## MgAl₂O₄ spinel in Fd3̄m
DFT-r2SCAN results
lattice thermal conductivity along the most conductive direction at 300 K (BTE, r2SCAN): 35.84 W/mK

## Mg3SeS2 in Cc
a calculation of effective masses (r2SCAN on HSE06's structure, without spin-orbit coupling) results
magnitude of the exchange splitting of the conduction band edge: 0.00 eV
vertical energy gap from the conduction band edge to the next band up: 1.64 eV
closest approach in energy of the top valence band to the next lower band around the VBM: 0.01 eV
hole effective mass in the lightest direction: 0.82 m_e
highest hole effective mass in any crystal direction: 5.90 m_e
abs(E_v↑ − E_v↓): 0.00 eV

## Cs₂BiHgBr₆ in Fm3̄m
r2SCAN+rVV10 results
average volume per atom: 37.7 Å³/atom

## LaRuGe in P4/nmm
DFT-r2SCAN results
ρ: 7.78 g/cm3
E_compound − E_competing phases: -22 meV per atom
electronic DOS g(E_F): 0.80 per eV per atom

## MgCdTeSe in R3m
strained cells' levels (r2SCAN, without spin-orbit coupling) results
hole deformation potential: 2.5 eV

## Ho₄C₂As in Cmcm
DFT-r2SCAN results
shear modulus: 66 GPa
tensile modulus: 164 GPa

## Be4WO7 in F-43m, temperature: 300, mass of: W, mass: 48.0
Boltzmann equation in r2SCAN, with W's mass set to 48 results
κ_l,avg (300 K, BTE, r2SCAN, mass of one element modified): 58.61 W/mK
lattice thermal conductivity along the most conductive direction at 300 K (BTE, r2SCAN, atomic mass of one element changed): 58.61 W/mK
r2SCAN BTE phonon thermal conductivity κ_ph in the direction of poorest heat conduction at 300 K, with one element assigned a different mass: 58.61 W/mK
ratio of κ_ph along the most conductive direction to that along the least conductive at 300 K with one element assigned a different mass (Boltzmann transport, r²SCAN meta-GGA): 1.00
r2SCAN BTE isotope-pure κ_ph at T = 300 K, averaged over directions, with one element assigned a different mass: 58.95 W/mK
mean relative phonon linewidth at 300 K (BTE, r2SCAN, one element's mass changed): 0.53 %

## NiCu₇ in R3̄m
DFT-r2SCAN results
remark: the magnetic order is undecided
net magnetic moment μ: 0.05 Bohr magnetons per atom

## AgMgGaSe₃ in Cm
G0W0 from r2SCAN, with spin-orbit coupling where it matters, averaged at 300 K, over all directions results
G₀W₀ mean hole effective mass m_h*: 0.803 m_e

## wolframite-type MnMoO₄
DFT-r2SCAN results
maximum local magnetic moment: 3.96 μB
saturation magnetization: 0.00 T
magnetic energy difference ΔE = E_other − E_FM (lowest-energy other order): -35 meV per magnetic atom

## HfZrC in C2/m
DFT-r2SCAN results
average volume per atom: 16.8 Å³/atom

## Al(SO4)F in P-1
r2SCAN+rVV10 results
net magnetic moment μ: 0.00 Bohr magnetons per atom

## rock-salt TiO
DFT-PBEsol results
ρ: 5.63 g/cm3
E_compound − E_competing phases: 265 meV per atom
electronic DOS g(E_F): 0.58 per eV per atom
experiment: density 4.93 g/cm³ (NaCl type, vacancies on both sublattices)

## Ni₃ZnSi₂ in P1
DFT-r2SCAN results
shear modulus: 78 GPa
tensile modulus: 205 GPa

## LaAu₂Zn₃ (0001) in P6/mmm
DFT-r2SCAN results
surface energy σ: 1.15 J m⁻²

## Mg2PN3 in Cmc21
r2SCAN+rVV10 results
lattice thermal conductivity along the most conductive direction at 300 K (BTE, r2SCAN): 32.26 W/mK

## Li₃ScO₃ (112̄3) in R3̄
DFT-r2SCAN results
surface energy σ: 0.82 J m⁻²

## Gd2O3 in Ia-3
DFT-r2SCAN results
shear modulus: 59 GPa
tensile modulus: 155 GPa
experiment: shear modulus 55 GPa (cubic, 293 K), Young's modulus 124 GPa (293 K)

## KZn₄SbO₇ in P6₃mc
DFT-r2SCAN results
net magnetic moment μ: 0.00 Bohr magnetons per atom

## rock-salt TaC in Fm3̄m
DFT-r2SCAN results
ħω_p (r²SCAN): 8.44 eV
line resistivity at 8 nm linewidth and 300 K (square cross-section, r2SCAN): 24.0 micro-ohm cm
electrical resistivity due to phonon scattering at 77 K, calculated with Ziman's formula and the r2SCAN functional: 3.18 micro-ohm cm
Drude momentum relaxation time at T = 300 K calculated with r²SCAN: 3.6 fs
phonon-limited temperature coefficient of resistivity α (r2SCAN, 300 K): 0.387 % per K
ρ_max/ρ_min over crystal directions in r2SCAN: 1.00
experiment: plasma energy 7.9 eV (fit to optical phase data)

## Cr₅(PO₄)₄ in P1̄
r2SCAN+U results
remark: the magnetic order is undecided
maximum local magnetic moment: 3.10 μB
saturation magnetization: 0.16 T
magnetic energy difference ΔE = E_other − E_FM (lowest-energy other order): -8 meV per magnetic atom

## MnCo₃Ge₂ in P3̄m1
DFT-r2SCAN results
formation enthalpy: -0.17 eV/atom

## DyMg₃ in Fm3̄m
r2SCAN+rVV10 results
shear modulus: 30 GPa
tensile modulus: 74 GPa

## Na2GeSe3 in P21/c
derived from AMSET without the carriers' screening of phonons (r2SCAN's bands fitted to HSE06's, with spin-orbit coupling), and from the phonons' Boltzmann equation (r2SCAN) results
peak p-type ZT at 600 K with the lattice thermal conductivity scaled from 300 K: 0.193